Relaxed structures from a DFT study of interstitial Ag in Sc2O3 (Ia-3)

They can include metastable forms and reference structures, such as a clean host or a free molecule. Learned potentials proposed many of the starting structures, and made any amorphous part.

A periodic cell (AgO48Sc32, net moment 1 μB), relaxed in HSE06:
81
Lattice="0 0 -9.8336 0 9.8336 0 9.8336 0 0" pbc="T T T"
Sc 2.402 2.934 -9.772
Sc 7.399 7.028 -9.826
Sc 5.357 9.465 -9.462
O 6.331 3.646 -8.917
O 1.407 6.23 -8.93
O 8.524 8.557 -8.946
O 3.446 1.378 -8.743
O 8.953 1.401 -8.564
O 5.869 6.278 -8.57
O 0.922 3.595 -8.539
O 3.633 4.035 -8.471
O 8.566 5.882 -8.466
O 3.937 8.391 -8.543
O 1.324 8.905 -8.485
O 6.282 1.042 -8.391
Sc 0.04 7.4 -7.768
Sc 4.915 2.492 -7.732
Sc 2.801 0.009 -7.372
Sc 7.046 4.928 -7.413
Sc 2.125 4.965 -7.383
Sc 7.77 9.81 -7.413
Sc 0.027 2.47 -7.039
Sc 4.985 7.4 -7.043
O 1.309 0.955 -6.319
O 8.575 3.995 -6.338
O 3.654 5.877 -6.334
O 6.24 8.93 -6.288
O 4.006 1.41 -6.186
O 5.884 3.559 -6.24
O 0.969 6.325 -6.237
O 8.915 8.451 -6.248
O 8.477 1.311 -5.89
O 1.423 3.643 -5.875
O 6.344 6.233 -5.894
O 3.563 8.55 -5.863
Sc 9.828 0.016 -4.971
Sc 7.427 2.838 -4.978
Sc 4.947 4.954 -4.98
Sc 2.495 7.023 -4.952
Sc 4.939 0.014 -4.933
Sc 2.491 2.119 -4.936
Sc 0.033 4.93 -4.945
Sc 7.396 7.752 -4.939
O 1.366 8.522 -4.064
O 6.339 1.331 -4.04
O 3.587 3.645 -4.026
O 8.471 6.221 -4.009
O 0.946 1.377 -3.663
O 8.936 3.541 -3.657
O 4.009 6.3 -3.669
O 5.893 8.468 -3.656
O 6.271 4.041 -3.604
O 1.321 5.86 -3.556
O 8.568 8.913 -3.571
O 3.634 0.952 -3.544
Sc 5.038 2.564 -2.94
Sc 9.83 7.367 -2.854
Sc 2.023 9.751 -2.588
Sc 7.075 0.049 -2.499
Sc 2.844 4.921 -2.486
Sc 7.772 4.936 -2.483
Sc 4.955 7.355 -2.18
Sc 0.041 2.473 -2.133
O 3.572 8.715 -1.562
O 8.622 0.959 -1.423
O 6.062 1.513 -1.376
O 1.318 4.015 -1.392
O 6.247 5.845 -1.413
O 4.013 3.529 -1.34
O 8.92 6.318 -1.325
O 0.924 8.46 -1.347
Ag 3.87 1.057 -1.096
O 1.434 1.329 -0.966
O 8.494 3.655 -0.969
O 3.555 6.17 -0.97
O 6.407 8.518 -1.046
Sc 2.477 7.722 -0.069
Sc 0.044 0.025 -0.028
Sc 7.443 2.167 -0.018
Sc 4.952 4.922 -0.037
Sc 0.01 4.967 -0.031

A periodic cell (AgO48Sc32, charge -1), relaxed in HSE06 with forces of up to 0.11 eV/Å left:
81
Lattice="0 0 -9.8336 0 9.8336 0 9.8336 0 0" pbc="T T T"
Sc 4.906 0.008 -9.809
Sc 7.383 7.02 -9.805
O 3.534 1.316 -8.933
O 6.217 3.585 -8.925
O 1.392 6.32 -8.854
O 8.504 8.571 -8.914
O 1.409 9.172 -8.711
O 8.869 1.418 -8.571
O 0.943 3.551 -8.569
O 8.363 5.667 -8.584
O 3.599 3.98 -8.454
O 5.797 6.29 -8.535
O 3.977 8.445 -8.494
O 6.189 0.939 -8.442
Sc 4.851 2.404 -7.743
Sc 0.255 7.809 -7.733
Sc 7.706 0.024 -7.366
Sc 6.863 4.836 -7.408
Sc 2.119 4.9 -7.41
Sc 2.755 9.711 -7.239
Sc 9.801 2.458 -7.04
Sc 4.939 7.393 -6.984
Ag 9.408 5.736 -6.641
O 8.38 3.806 -6.356
O 1.315 1.105 -6.347
O 3.522 5.894 -6.3
O 1.454 8.395 -6.313
O 8.771 8.467 -6.255
O 6.241 8.896 -6.306
O 3.977 1.332 -6.202
O 5.736 3.504 -6.203
O 8.473 1.245 -5.863
O 6.278 6.178 -5.85
O 1.405 3.667 -5.811
O 3.788 8.505 -5.694
Sc 0.173 9.685 -5.076
Sc 2.414 7.186 -4.982
Sc 4.997 0.01 -4.903
Sc 2.485 2.11 -4.92
Sc 7.342 2.767 -4.934
Sc 4.863 4.936 -4.899
Sc 7.42 7.684 -4.922
Sc 0.186 4.698 -4.514
O 3.503 3.643 -3.955
O 6.335 1.291 -3.935
O 8.457 6.126 -3.886
O 1.44 8.565 -3.806
O 0.973 1.407 -3.66
O 8.794 3.422 -3.573
O 4.015 6.317 -3.603
O 5.926 8.433 -3.606
O 8.587 8.859 -3.565
O 3.659 0.963 -3.517
O 6.169 3.982 -3.53
O 1.352 5.922 -3.509
Sc 4.918 2.458 -2.795
Sc 9.828 7.402 -2.781
Sc 2.128 0.044 -2.455
Sc 7.052 9.812 -2.471
Sc 7.669 4.905 -2.425
Sc 2.857 4.955 -2.444
Sc 9.825 2.43 -2.106
Sc 4.937 7.393 -2.113
O 1.269 4.012 -1.45
O 8.525 0.964 -1.426
O 6.195 5.862 -1.367
O 3.647 8.912 -1.39
O 5.852 1.385 -1.288
O 3.968 3.542 -1.29
O 8.884 6.325 -1.272
O 0.92 8.46 -1.29
O 1.375 1.34 -0.983
O 8.441 3.624 -0.93
O 3.531 6.23 -0.935
O 6.319 8.549 -0.922
Sc 9.812 0.052 -0.085
Sc 7.35 2.117 -0.003
Sc 2.453 2.805 -0.01
Sc 4.886 4.933 0.001
Sc 9.815 4.951 -0.011
Sc 2.479 7.788 -0.039

A periodic cell (AgO48Sc32, net moment 1 μB), relaxed in HSE06:
81
Lattice="0 0 -9.8336 0 9.8336 0 9.8336 0 0" pbc="T T T"
Sc 0.016 4.911 -9.827
Sc 2.489 7.713 -9.806
O 3.536 1.322 -8.906
O 6.306 3.648 -8.896
O 1.413 6.166 -8.894
Ag 1.098 1.093 -8.757
O 8.393 8.515 -8.818
O 8.732 1.511 -8.479
O 0.95 3.526 -8.523
O 3.647 4.009 -8.479
O 8.556 5.84 -8.453
O 5.88 6.316 -8.543
O 4.031 8.45 -8.519
O 6.176 0.95 -8.443
O 1.371 8.725 -8.34
Sc 4.923 2.465 -7.736
Sc 0.01 7.348 -7.688
Sc 7.723 0.04 -7.365
Sc 2.12 4.913 -7.38
Sc 7.027 4.935 -7.386
Sc 2.938 9.742 -7.283
Sc 4.967 7.36 -7.012
Sc 9.751 2.563 -6.915
O 1.331 0.939 -6.319
O 8.524 4.039 -6.258
O 3.644 5.853 -6.31
O 6.23 8.906 -6.297
O 4.018 1.365 -6.209
O 5.863 3.535 -6.212
O 0.958 6.296 -6.197
O 8.908 8.461 -6.21
O 6.325 6.215 -5.859
O 8.46 1.326 -5.822
O 1.375 3.637 -5.836
O 3.596 8.514 -5.807
Sc 0.028 0.005 -4.934
Sc 4.973 0.007 -4.894
Sc 2.475 2.11 -4.933
Sc 7.37 2.833 -4.888
Sc 4.932 4.922 -4.923
Sc 0.017 4.951 -4.881
Sc 2.469 7.017 -4.91
Sc 7.404 7.743 -4.928
O 6.326 1.302 -3.975
O 3.546 3.633 -3.992
O 8.45 6.224 -3.969
O 1.402 8.545 -4.005
O 0.961 1.402 -3.679
O 8.917 3.547 -3.625
O 3.997 6.315 -3.631
O 5.885 8.44 -3.621
O 8.559 8.923 -3.58
O 3.657 0.948 -3.55
O 6.224 3.986 -3.53
O 1.312 5.87 -3.529
Sc 4.945 2.458 -2.828
Sc 9.811 7.396 -2.82
Sc 2.168 0 -2.497
Sc 7.754 4.916 -2.451
Sc 2.843 4.957 -2.485
Sc 7.035 9.801 -2.448
Sc 0.051 2.478 -2.132
Sc 4.927 7.394 -2.102
O 8.526 1.025 -1.459
O 1.337 4.022 -1.395
O 6.234 5.875 -1.405
O 3.646 8.898 -1.384
O 5.85 1.392 -1.3
O 4.05 3.587 -1.331
O 8.934 6.264 -1.296
O 1.037 8.383 -1.331
O 1.521 1.364 -1.123
O 8.472 3.634 -0.947
O 3.558 6.22 -0.939
O 6.275 8.549 -0.921
Sc 9.475 9.461 -0.381
Sc 2.574 2.93 -0.104
Sc 4.921 0.018 -0.006
Sc 7.358 2.158 -0.01
Sc 4.962 4.963 -0.004
Sc 7.407 7.025 -0.045

A periodic cell (AgO48Sc32, charge +3, net moment 2 μB), relaxed in DD-RSH-CAM:
81
Lattice="0 0 -9.8336 0 9.8336 0 9.8336 0 0" pbc="T T T"
O 3.426 1.295 -8.892
O 6.293 3.621 -8.901
O 1.374 6.21 -8.88
O 8.406 8.491 -8.892
Ag 1.24 1.24 -8.6
O 6.21 0.96 -8.466
O 8.94 1.338 -8.547
O 0.947 3.424 -8.544
O 3.619 3.989 -8.504
O 8.541 5.826 -8.456
O 5.863 6.29 -8.547
O 3.985 8.43 -8.53
O 1.29 8.943 -8.505
Sc 4.923 2.48 -7.719
Sc 9.793 7.318 -7.706
Sc 2.121 4.922 -7.36
Sc 6.998 4.921 -7.381
Sc 7.698 9.803 -7.351
Sc 2.985 9.689 -7.248
Sc 4.952 7.326 -7.018
Sc 9.688 2.591 -6.855
O 1.296 0.946 -6.416
O 3.615 5.834 -6.314
O 6.216 8.879 -6.305
O 3.989 1.336 -6.221
O 5.834 3.525 -6.225
O 8.479 4.035 -6.247
O 0.939 6.292 -6.218
O 8.888 8.453 -6.22
O 8.431 1.309 -5.854
O 1.336 3.618 -5.85
O 6.295 6.201 -5.865
O 3.592 8.478 -5.804
Sc 2.48 2.12 -4.917
Sc 7.326 2.821 -4.888
Sc 4.914 4.913 -4.926
Sc 9.822 4.945 -4.888
Sc 2.459 6.997 -4.919
Sc 7.369 7.709 -4.921
Sc 4.952 9.822 -4.894
Sc 9.8 9.809 -4.901
O 6.29 1.292 -3.977
O 3.526 3.614 -4.005
O 8.442 6.21 -3.97
O 1.384 8.539 -4.014
O 0.96 1.373 -3.629
O 8.88 3.534 -3.624
O 3.975 6.295 -3.638
O 5.869 8.442 -3.629
O 3.622 0.938 -3.547
O 6.202 3.973 -3.544
O 1.292 5.862 -3.549
O 8.543 8.888 -3.537
Sc 9.829 7.341 -2.853
Sc 4.921 2.457 -2.842
Sc 7.71 4.918 -2.471
Sc 2.822 4.951 -2.514
Sc 2.134 9.792 -2.522
Sc 6.987 9.828 -2.498
Sc 9.804 2.488 -2.141
Sc 4.919 7.368 -2.13
O 8.492 0.946 -1.433
O 4.036 3.592 -1.36
O 1.311 3.984 -1.409
O 6.211 5.869 -1.397
O 3.619 8.887 -1.386
O 5.826 1.383 -1.3
O 8.889 6.303 -1.297
O 0.948 8.404 -1.349
O 8.454 3.619 -0.951
O 3.535 6.215 -0.96
O 6.303 8.542 -0.951
O 1.336 1.29 -0.898
Sc 9.574 9.57 -0.268
Sc 2.592 2.984 -0.151
Sc 7.319 2.133 -0.047
Sc 9.81 4.938 -0.04
Sc 4.947 4.951 -0.017
Sc 7.342 6.987 -0.011
Sc 2.489 7.698 -0.036
Sc 4.939 9.799 -0.031

A periodic cell (AgO48Sc32, charge +2, net moment 1 μB), relaxed in DD-RSH-CAM:
81
Lattice="0 0 -9.8336 0 9.8336 0 9.8336 0 0" pbc="T T T"
Sc 2.486 7.715 -9.831
O 3.425 1.302 -8.888
O 6.314 3.626 -8.897
O 1.397 6.2 -8.892
O 8.417 8.511 -8.898
Ag 1.283 1.282 -8.626
O 6.23 0.968 -8.461
O 8.998 1.351 -8.549
O 0.93 3.542 -8.521
O 3.637 3.99 -8.506
O 8.548 5.848 -8.455
O 5.878 6.296 -8.541
O 4.009 8.447 -8.511
O 1.302 8.85 -8.458
Sc 4.929 2.48 -7.719
Sc 0.007 7.35 -7.709
Sc 2.122 4.926 -7.376
Sc 7.025 4.927 -7.379
Sc 7.732 9.822 -7.351
Sc 2.944 9.687 -7.238
Sc 4.97 7.338 -7.01
Sc 9.742 2.591 -6.864
O 1.323 0.931 -6.32
O 3.638 5.846 -6.313
O 6.239 8.893 -6.301
O 4.009 1.332 -6.224
O 5.853 3.53 -6.223
O 8.51 4.032 -6.248
O 0.96 6.301 -6.214
O 8.902 8.462 -6.217
O 8.448 1.327 -5.86
O 6.319 6.209 -5.861
O 1.359 3.628 -5.839
O 3.61 8.491 -5.801
Sc 4.969 -0.001 -4.893
Sc 2.482 2.109 -4.922
Sc 7.353 2.833 -4.887
Sc 4.928 4.918 -4.928
Sc 0.009 4.955 -4.886
Sc 2.475 7.009 -4.917
Sc 7.394 7.724 -4.915
Sc 0.011 9.829 -4.913
O 6.313 1.303 -3.969
O 3.546 3.626 -3.999
O 8.464 6.219 -3.97
O 1.401 8.544 -4.002
O 0.963 1.387 -3.643
O 8.904 3.543 -3.624
O 3.995 6.308 -3.636
O 5.884 8.452 -3.622
O 3.643 0.948 -3.546
O 6.222 3.983 -3.541
O 1.314 5.873 -3.548
O 8.557 8.897 -3.528
Sc 4.936 2.468 -2.839
Sc 0.013 7.359 -2.848
Sc 7.737 4.924 -2.463
Sc 2.845 4.967 -2.513
Sc 2.146 9.83 -2.494
Sc 7.008 9.832 -2.486
Sc 0.014 2.475 -2.13
Sc 4.93 7.382 -2.117
O 8.522 0.935 -1.412
O 4.045 3.6 -1.353
O 1.331 4.013 -1.41
O 6.228 5.874 -1.393
O 3.637 8.898 -1.372
O 5.85 1.395 -1.292
O 8.902 6.318 -1.297
O 0.962 8.416 -1.333
O 1.406 1.321 -0.998
O 8.471 3.62 -0.952
O 3.555 6.222 -0.95
O 6.311 8.55 -0.94
Sc 2.583 2.998 -0.16
Sc 9.628 9.586 -0.226
Sc 7.358 2.133 -0.034
Sc 9.832 4.937 -0.009
Sc 4.964 4.957 -0.013
Sc 7.365 6.994 -0.009
Sc 4.941 9.813 -0.019

A periodic cell (AgO48Sc32, charge +1), relaxed in DD-RSH-CAM with forces of up to 0.11 eV/Å left:
81
Lattice="0 0 -9.8336 0 9.8336 0 9.8336 0 0" pbc="T T T"
Sc 2.479 7.718 -9.832
O 3.595 1.32 -8.951
O 6.308 3.63 -8.9
O 1.396 6.205 -8.901
O 8.442 8.527 -8.907
O 6.215 0.943 -8.46
Ag 1.328 1.315 -8.523
O 8.843 1.4 -8.534
O 0.905 3.584 -8.526
O 3.623 3.991 -8.506
O 8.544 5.855 -8.456
O 5.875 6.3 -8.543
O 4.01 8.438 -8.516
O 1.323 8.829 -8.442
Sc 4.932 2.454 -7.749
Sc 0.012 7.362 -7.717
Sc 7.729 0.012 -7.378
Sc 2.105 4.921 -7.391
Sc 7.019 4.926 -7.384
Sc 2.95 9.691 -7.262
Sc 4.966 7.338 -7.008
Sc 9.7 2.585 -6.903
O 1.33 0.893 -6.257
O 8.5 4.036 -6.252
O 3.634 5.841 -6.313
O 6.23 8.891 -6.302
O 4.001 1.338 -6.232
O 5.853 3.531 -6.221
O 0.956 6.298 -6.212
O 8.9 8.464 -6.22
O 1.348 3.611 -5.853
O 6.317 6.209 -5.862
O 8.45 1.326 -5.846
O 3.603 8.492 -5.809
Sc 2.467 2.096 -4.923
Sc 7.35 2.833 -4.889
Sc 0.007 4.944 -4.891
Sc 4.925 4.913 -4.933
Sc 2.473 7.008 -4.918
Sc 7.397 7.728 -4.923
Sc 0.016 9.827 -4.909
Sc 4.964 9.831 -4.9
O 6.31 1.3 -3.979
O 3.544 3.625 -4.001
O 8.464 6.216 -3.975
O 1.4 8.533 -3.987
O 0.954 1.386 -3.639
O 8.901 3.542 -3.625
O 3.993 6.304 -3.634
O 5.881 8.454 -3.628
O 3.642 0.944 -3.546
O 6.219 3.982 -3.539
O 1.311 5.866 -3.547
O 8.553 8.888 -3.528
Sc 4.938 2.459 -2.836
Sc 0.008 7.365 -2.837
Sc 2.137 0.003 -2.482
Sc 7.739 4.923 -2.46
Sc 2.842 4.954 -2.504
Sc 7.019 9.832 -2.478
Sc 0.022 2.468 -2.126
Sc 4.934 7.386 -2.117
O 8.537 0.937 -1.413
O 4.046 3.592 -1.353
O 1.335 4 -1.406
O 6.226 5.87 -1.391
O 3.634 8.888 -1.382
O 5.866 1.387 -1.309
O 8.899 6.316 -1.301
O 0.948 8.431 -1.317
O 1.409 1.31 -1.01
O 8.473 3.625 -0.956
O 3.555 6.22 -0.954
O 6.327 8.543 -0.955
Sc 2.591 2.943 -0.152
Sc 9.683 9.675 -0.172
Sc 4.942 0.004 -0.018
Sc 7.374 2.128 -0.009
Sc 0.002 4.933 -0.005
Sc 4.955 4.953 -0.012
Sc 7.377 7.007 -0.012

A periodic cell (AgO48Sc32, net moment 1 μB), relaxed in DD-RSH-CAM:
81
Lattice="0 0 -9.8336 0 9.8336 0 9.8336 0 0" pbc="T T T"
Sc 2.402 2.931 -9.77
Sc 7.4 7.031 -9.828
Sc 5.358 9.463 -9.461
O 6.325 3.643 -8.916
O 1.401 6.232 -8.927
O 8.53 8.555 -8.943
O 3.449 1.385 -8.741
O 8.949 1.397 -8.562
O 5.871 6.272 -8.568
O 0.928 3.599 -8.537
O 3.63 4.034 -8.477
O 8.563 5.885 -8.473
O 3.937 8.398 -8.541
O 1.327 8.904 -8.49
O 6.283 1.042 -8.398
Sc 0.039 7.401 -7.767
Sc 4.915 2.492 -7.731
Sc 2.801 0.012 -7.376
Sc 7.047 4.929 -7.414
Sc 2.126 4.965 -7.382
Sc 7.767 9.813 -7.411
Sc 0.028 2.471 -7.041
Sc 4.983 7.399 -7.046
O 1.312 0.958 -6.314
O 8.572 3.992 -6.333
O 3.651 5.88 -6.327
O 8.913 8.459 -6.251
O 6.242 8.927 -6.282
O 4.005 1.404 -6.189
O 5.887 3.565 -6.243
O 0.971 6.32 -6.239
O 8.485 1.313 -5.893
O 1.418 3.64 -5.877
O 6.337 6.236 -5.897
O 3.567 8.549 -5.867
Sc 9.83 0.015 -4.97
Sc 7.428 2.836 -4.978
Sc 4.947 4.954 -4.979
Sc 2.494 7.025 -4.951
Sc 4.94 0.013 -4.934
Sc 2.492 2.12 -4.936
Sc 0.033 4.93 -4.945
Sc 7.396 7.751 -4.94
O 1.362 8.52 -4.057
O 6.333 1.334 -4.04
O 3.594 3.641 -4.023
O 8.477 6.224 -4.006
O 0.95 1.37 -3.659
O 8.934 3.546 -3.654
O 4.006 6.295 -3.666
O 5.895 8.473 -3.654
O 6.272 4.036 -3.609
O 1.324 5.863 -3.561
O 8.565 8.911 -3.577
O 3.633 0.953 -3.547
Sc 5.039 2.563 -2.938
Sc 9.83 7.367 -2.852
Sc 2.026 9.75 -2.587
Sc 7.077 0.049 -2.499
Sc 2.843 4.921 -2.485
Sc 7.77 4.936 -2.483
Sc 4.952 7.359 -2.181
Sc 0.041 2.471 -2.134
O 3.566 8.714 -1.557
O 8.62 0.96 -1.417
O 6.064 1.51 -1.383
O 1.321 4.011 -1.385
O 6.249 5.849 -1.41
O 0.925 8.465 -1.35
O 4.012 3.532 -1.341
O 8.918 6.311 -1.327
Ag 3.868 1.062 -1.099
O 1.431 1.33 -0.967
O 8.499 3.651 -0.972
O 3.561 6.173 -0.972
O 6.4 8.517 -1.046
Sc 2.477 7.72 -0.069
Sc 0.043 0.025 -0.027
Sc 7.44 2.167 -0.022
Sc 4.952 4.922 -0.036
Sc 0.01 4.965 -0.03

A periodic cell (AgO48Sc32, charge -1), relaxed in DD-RSH-CAM with forces of up to 0.16 eV/Å left:
81
Lattice="0 0 -9.8336 0 9.8336 0 9.8336 0 0" pbc="T T T"
Sc 4.906 0.008 -9.808
Sc 7.383 7.014 -9.806
O 3.543 1.322 -8.936
O 6.201 3.576 -8.928
O 8.506 8.561 -8.909
O 1.385 6.325 -8.841
O 1.414 9.17 -8.709
O 8.862 1.416 -8.571
O 0.943 3.561 -8.56
O 8.342 5.639 -8.607
O 3.595 3.982 -8.46
O 5.791 6.281 -8.534
O 3.971 8.452 -8.489
O 6.195 0.942 -8.449
Sc 4.848 2.402 -7.742
Sc 0.26 7.828 -7.723
Sc 7.711 0.024 -7.367
Sc 6.849 4.824 -7.417
Sc 2.12 4.899 -7.411
Sc 2.751 9.714 -7.233
Sc 9.798 2.457 -7.041
Sc 4.943 7.391 -6.989
Ag 9.393 5.732 -6.665
O 8.368 3.796 -6.367
O 1.316 1.11 -6.339
O 3.518 5.9 -6.295
O 1.464 8.398 -6.303
O 6.25 8.893 -6.3
O 3.975 1.33 -6.201
O 5.732 3.508 -6.206
O 8.773 8.481 -6.25
O 8.477 1.25 -5.865
O 6.275 6.179 -5.858
O 1.392 3.669 -5.808
O 3.798 8.504 -5.699
Sc 0.177 9.689 -5.074
Sc 2.429 7.201 -4.976
Sc 5.001 0.012 -4.9
Sc 2.482 2.117 -4.919
Sc 7.342 2.766 -4.937
Sc 4.865 4.935 -4.9
Sc 7.42 7.683 -4.92
Sc 0.176 4.713 -4.52
O 6.331 1.295 -3.933
O 3.514 3.64 -3.95
O 8.461 6.134 -3.88
O 1.44 8.562 -3.802
O 0.983 1.398 -3.652
O 8.801 3.429 -3.578
O 4.019 6.306 -3.597
O 5.928 8.439 -3.602
O 8.585 8.854 -3.569
O 3.659 0.969 -3.521
O 6.179 3.977 -3.539
O 1.352 5.924 -3.512
Sc 4.923 2.461 -2.79
Sc 9.828 7.404 -2.774
Sc 7.054 9.811 -2.472
Sc 2.133 0.045 -2.449
Sc 7.673 4.905 -2.427
Sc 2.853 4.957 -2.444
Sc 9.827 2.43 -2.11
Sc 4.936 7.39 -2.114
O 8.523 0.964 -1.423
O 1.276 4.003 -1.44
O 6.201 5.865 -1.365
O 3.644 8.905 -1.38
O 5.859 1.373 -1.293
O 3.961 3.547 -1.294
O 8.883 6.319 -1.273
O 0.925 8.47 -1.292
O 1.367 1.341 -0.981
O 8.449 3.619 -0.94
O 3.534 6.234 -0.937
O 6.313 8.543 -0.926
Sc 9.81 0.053 -0.079
Sc 7.35 2.12 -0.01
Sc 2.448 2.805 -0.007
Sc 4.885 4.932 -0.007
Sc 9.818 4.949 -0.015
Sc 2.475 7.783 -0.034

A periodic cell (AgO48Sc32, net moment 1 μB), relaxed in DD-RSH-CAM:
81
Lattice="0 0 -9.8336 0 9.8336 0 9.8336 0 0" pbc="T T T"
Sc 0.015 4.912 -9.828
Sc 2.489 7.711 -9.806
O 3.538 1.323 -8.905
O 6.301 3.645 -8.893
O 1.407 6.168 -8.892
Ag 1.1 1.095 -8.755
O 8.4 8.513 -8.817
O 8.729 1.508 -8.472
O 0.95 3.529 -8.522
O 3.644 4.006 -8.486
O 8.554 5.844 -8.457
O 5.882 6.309 -8.541
O 4.031 8.456 -8.516
O 6.178 0.951 -8.449
O 1.378 8.722 -8.342
Sc 4.922 2.464 -7.735
Sc 0.013 7.351 -7.687
Sc 7.721 0.04 -7.365
Sc 2.12 4.912 -7.381
Sc 7.029 4.935 -7.385
Sc 2.936 9.741 -7.284
Sc 4.967 7.36 -7.014
Sc 9.75 2.563 -6.918
O 1.333 0.94 -6.317
O 8.522 4.033 -6.254
O 3.641 5.856 -6.305
O 6.233 8.903 -6.29
O 4.015 1.358 -6.212
O 5.865 3.54 -6.215
O 0.961 6.291 -6.2
O 8.907 8.466 -6.213
O 6.319 6.218 -5.861
O 8.466 1.33 -5.822
O 1.368 3.634 -5.839
O 3.599 8.512 -5.813
Sc 0.027 0.004 -4.933
Sc 4.971 0.006 -4.894
Sc 2.474 2.11 -4.933
Sc 7.37 2.831 -4.888
Sc 4.931 4.921 -4.923
Sc 0.015 4.952 -4.883
Sc 2.47 7.018 -4.91
Sc 7.405 7.743 -4.928
O 6.319 1.304 -3.973
O 3.551 3.63 -3.99
O 8.457 6.226 -3.967
O 1.398 8.544 -4.002
O 0.962 1.396 -3.677
O 3.654 0.951 -3.555
O 8.914 3.554 -3.622
O 3.994 6.309 -3.628
O 5.888 8.447 -3.618
O 8.557 8.921 -3.586
O 6.227 3.984 -3.536
O 1.315 5.872 -3.536
Sc 4.945 2.459 -2.827
Sc 9.813 7.395 -2.818
Sc 2.169 0.003 -2.494
Sc 2.842 4.957 -2.485
Sc 7.753 4.916 -2.45
Sc 7.037 9.804 -2.45
Sc 0.05 2.478 -2.133
Sc 4.928 7.395 -2.102
O 8.524 1.026 -1.452
O 1.34 4.021 -1.389
O 6.237 5.878 -1.398
O 3.643 8.897 -1.379
O 5.854 1.388 -1.301
O 4.044 3.59 -1.333
O 8.931 6.258 -1.299
O 1.038 8.39 -1.333
O 1.519 1.371 -1.125
O 8.477 3.632 -0.948
O 3.565 6.223 -0.942
O 6.269 8.546 -0.924
Sc 9.473 9.459 -0.383
Sc 2.574 2.927 -0.105
Sc 4.922 0.018 -0.007
Sc 7.361 2.159 -0.008
Sc 4.962 4.962 -0.005
Sc 7.405 7.027 -0.042

A periodic cell (AgO48Sc32, net moment 1 μB), relaxed in HSE06:
81
Lattice="0 0 -9.8336 0 9.8336 0 9.8336 0 0" pbc="T T T"
Sc 4.903 0.029 -9.801
Sc 7.363 2.122 -9.807
Sc 2.433 2.851 -9.794
Sc 4.867 4.947 -9.823
Sc 9.808 4.944 -9.79
Sc 7.361 7.05 -9.792
O 3.507 1.32 -8.865
O 6.237 3.621 -8.912
O 1.372 6.264 -8.909
O 8.456 8.58 -8.888
O 8.88 1.404 -8.525
O 0.929 3.568 -8.51
O 5.821 6.308 -8.515
O 3.974 8.474 -8.512
O 1.311 8.98 -8.466
O 6.19 0.959 -8.411
O 3.603 4.012 -8.426
O 8.504 5.88 -8.4
Sc 0.081 7.504 -7.81
Sc 4.868 2.465 -7.709
Sc 6.899 4.853 -7.432
Sc 2.112 4.986 -7.357
Sc 2.81 0.035 -7.337
Sc 7.715 0.021 -7.342
Sc 9.826 2.456 -7.032
Sc 4.914 7.403 -6.99
O 8.456 3.825 -6.387
O 1.284 0.947 -6.27
O 3.664 5.886 -6.28
O 1.118 6.478 -6.262
O 3.955 1.417 -6.179
O 5.798 3.553 -6.2
O 8.88 8.462 -6.2
O 6.189 8.945 -6.247
Ag 8.776 6.013 -5.964
O 1.443 3.627 -5.896
O 8.425 1.271 -5.827
O 6.306 6.255 -5.821
O 3.535 8.585 -5.825
Sc 9.82 0.017 -4.894
Sc 4.88 0.063 -4.887
Sc 7.342 2.816 -4.918
Sc 4.912 4.953 -4.882
Sc 2.479 7.097 -4.879
Sc 2.434 2.127 -4.848
Sc 7.269 7.856 -4.797
Sc 0.369 4.545 -4.477
O 3.555 3.654 -3.965
O 6.273 1.324 -3.95
O 1.364 8.572 -3.941
O 8.319 6.292 -3.772
O 0.905 1.371 -3.594
O 8.792 3.475 -3.551
O 3.99 6.332 -3.587
O 5.793 8.521 -3.563
O 3.6 0.976 -3.489
O 6.187 4.001 -3.502
O 8.502 8.956 -3.495
O 1.316 5.964 -3.427
Sc 4.904 2.496 -2.787
Sc 9.783 7.415 -2.758
Sc 2.08 0.021 -2.437
Sc 6.995 0.061 -2.407
Sc 2.806 4.911 -2.434
Sc 7.667 4.935 -2.39
Sc 0.025 2.496 -2.064
Sc 4.898 7.4 -2.061
O 8.524 0.973 -1.358
O 3.612 8.925 -1.362
O 5.838 1.421 -1.26
O 3.95 3.55 -1.268
O 1.277 4.031 -1.31
O 6.179 5.887 -1.34
O 0.919 8.486 -1.265
O 8.874 6.34 -1.211
O 1.383 1.331 -0.919
O 8.435 3.647 -0.88
O 3.518 6.243 -0.913
O 6.294 8.575 -0.898
Sc 9.818 0.054 -0.006
Sc 2.467 7.771 -0.003
